First-principles data

Bi substituting for Sb in Sc2SbSe (space group P-6m2) (1 in 12) was studied in r²SCAN, where its unit-cell edge length a equals 4.015 Å, its unit-cell parameter c equals 6.727 Å, its average distance from the dopant site to its 6 nearest neighbors equals 2.929 Å and its atomic volume change ΔΩ/Ω_0 equals 0.283 %.

Within GGA-PBEsol, Sc6CuSe2 (space group No. 189) is found to have an electronic DOS in a window of about ±0.4 eV centered on the Fermi energy of 1.127 states/eV per atom, a G_H of 48.43 GPa, a modulus of elasticity (Hill average) of 121.6 GPa, a C11 of 143.8 GPa, a C12 of 63.26 GPa and a C13 of 52.13 GPa.

Within GGA-PBEsol, LuSc3HfN4 (space group Cm) is found to have a formation enthalpy of -1.82 eV atom⁻¹.

Within rev-vdW-DF2, AlNiTe2Br2 (space group No. 2) is found to have a mass density of 5.469 g/cm³, an average nearest-neighbour interatomic distance of 2.531 Å, a unit-cell edge length a of 6.117 Å, a b-axis lattice constant of 7.517 Å, a unit-cell parameter c of 7.637 Å and an average distance between Ni and its 6 nearest neighbours of 2.635 Å.

A nickel substitutional on iridium (Ni_Ir) in LaTa2Ir2 (space group No. 139) (5.56% Ni-doped) was studied in r²SCAN, where its unit-cell edge length a equals 4.455 Å, its unit-cell parameter c equals 10.66 Å, its average distance from the dopant site to its 5 nearest neighbors equals 2.571 Å and its atomic volume change ΔΩ/Ω_0 equals -0.481 %.

Within HISS, Cs2AuMnBr6 (space group I4/mmm) is found to have a m_e* of 0.38 m_e.

A sheet of As2O3 (space group P21) (2 layers) was studied in r2SCAN+D3(BJ) (remark: doubtful), where its IP equals 6.21 eV.

Within GGA-PBEsol, a (10-10) film of Co2Ni2Cu (about 8 Å thick (on the ordered crystal's own axes), with Pt for the outermost Ni) is found to have an average nearest-neighbour interatomic distance of 2.391 Å, a thickness d from the bottommost to the topmost atom of 8.011 Å and a shortest interatomic distance between a substituted site and the remainder of the film of 2.494 Å.

Within PBEsol+D3, CdSr4O5 (space group No. 12) (remark: doubtful: it includes the strain energy of another functional's geometry) is found to have a formation enthalpy of -2.66 eV atom⁻¹.

Within TM, a two-dimensional (2D) nanosheet of CeH2P2O6 (space group No. 164) (2-layer) is found to have a calculated minimum vertical band gap of 1.439 eV.

Within GGA-PBEsol, an yttrium substitutional on scandium (Y_Sc) (next to 5 Sb and 1 Te) in Sc4Sb3Te (space group No. 65) (on 1 of 16 sublattice sites) is found to have an electronic DOS in a window of about ±0.4 eV centered on the Fermi energy of 0.342 states/eV per atom.

a Sc5Sb4S(110) slab (space group No. 139) (5.7 Å thick film) was studied in r²SCAN, where its electronic DOS in a window of about ±0.2 eV centered on the Fermi energy equals 0.407 states/eV per atom.

Within HSE, a V5Mo3(110) slab (space group No. 123) (6.4 Å thick film) (remark: doubtful: it includes the strain energy of another functional's geometry) is found to have a surface energy γ of 2.97 J m-2.

A neutral calcium vacancy (V_Ca) in Ca2Pt6Si3 (space group No. 157) (supercell size: 33 atoms, reference: pure elements) was studied in r2SCAN+SOC, where its formation energy E_f equals 3.92 eV.

Within r²SCAN, Y2SiS (space group No. 141) is found to have a calculated E_g of 0.00 eV.

Within GGA-PBEsol, ordered GeS0.5Se0.25Te0.25 (space group No. 11) is found to have a separation of the closest pair of atoms of 2.526 Å.

Within r²SCAN, the (10-10) surface of In2AlAs3 (space group P63mc) (10.9 Å film) is found to have a CBM depth below vacuum of 4.00 eV.

Within HSEsol, a SrLa3Zn2(101) slab (space group No. 123) (7.2 Å thick film) is found to have a workfunction of 2.89 eV.

Within r²SCAN, Mg4Sc3TiRh4Pt4 (space group P-42m) is found to have an electronic DOS in a window of about ±0.4 eV centered on the Fermi energy of 0.402 states/eV per atom.

A neutral aluminum vacancy (V_Al) (4-fold site) in Ba2MgAl3Ge4 (space group No. 115) (supercell of 30 atoms) was studied in GGA-PBEsol, where its electronic DOS in a window of about ±0.4 eV centered on the Fermi energy equals 0.211 states/eV per atom.

A (010) film of Nb3Pd (about 9 Å thick ({110} on the underlying cubic axes)) was studied in WC, where its electronic DOS in a window of about ±0.2 eV centered on the Fermi energy equals 1.029 states/eV per atom.

Within r²SCAN, Nb2V3W3 (space group No. 65) is found to have an aggregate shear-wave velocity V_S of 2.004 km s⁻¹ and an elastic Debye temperature θ_D of 271.3 K.

a Li4SrBi2(10-10) slab (space group No. 166) (6.9 Å thick film) was studied in HSE12 (remark: doubtful: it includes the strain energy of another functional's geometry), where its surface energy γ equals 0.77 J m-2.

Within r²SCAN, Mo3VS2Se6 (space group No. 6) (remark: doubtful: it includes the strain energy of another functional's geometry) is found to have a formation enthalpy of -0.80 eV atom⁻¹.

Within r²SCAN, stishovite (SiO2) (space group P42/mnm) is found to have a C44 of 258.7 GPa, a ν_H of 0.206, a polycrystalline longitudinal elastic wave velocity v_l of 12.02 km s⁻¹, an aggregate shear-wave velocity V_S of 7.313 km s⁻¹ and an elastic Debye temperature θ_D of 1213 K. In experiments on it, the C44 is 258 GPa (single crystal, Brillouin scattering), the Poisson's ratio is 0.217 (stishovite), the longitudinal speed of sound is 11.9 km/s (stishovite), the transverse speed of sound is 6.898 km/s (stishovite, 298 K, ultrasonic pulse) and the Debye temperature is 1152 K (stishovite, 298 K).

Within HSE, Sr2ZnNBi (space group P21/m) is found to have a calculated minimum vertical band gap of 0.625 eV.

Within HSE, a NiCuAl2(110) slab (space group No. 225) (4.1 Å thick film) (remark: doubtful: it includes the strain energy of another functional's geometry) is found to have a surface energy γ of 1.38 J m-2.

Within DFT-LDA, a TiZn6(0001) slab (space group No. 166) (20.7 Å thick film) (remark: doubtful: it includes the strain energy of another functional's geometry) is found to have a surface energy γ of 1.63 J m-2.

Within rMS-RPBEl, a neutral In vacancy (4-fold site) in ScIn2S4 (space group Imma) (28-atom cell) is found to have an electronic DOS in a window of about ±0.4 eV centered on the Fermi energy of 0.189 states/eV per atom.

an AuAg3In(11-20) slab (space group No. 160) (10.4 Å thick film) was studied in vdW-DF2, where its electronic DOS in a window of about ±0.2 eV centered on the Fermi energy equals 0.415 states/eV per atom.

Within r²SCAN, CaLa2CoBi (space group No. 10) is found to have an electronic DOS in a window of about ±0.4 eV centered on the Fermi energy of 0.544 states/eV per atom.

Ba3CaRu4O12 (space group Amm2) was studied in SevenNet-0 (machine-learned potential), where its G_H equals 48.27 GPa, its modulus of elasticity (Hill average) equals 130.3 GPa, its highest Gamma-point phonon wavenumber of the calculated cell equals 518.5 1/cm, its excess enthalpy over a mechanical mixture of Pnma CaRuO3 and Pnma BaRuO3 equals 27.81 meV/atom, its ν_H equals 0.349 and its polycrystalline longitudinal elastic wave velocity v_l equals 5.608 km s⁻¹.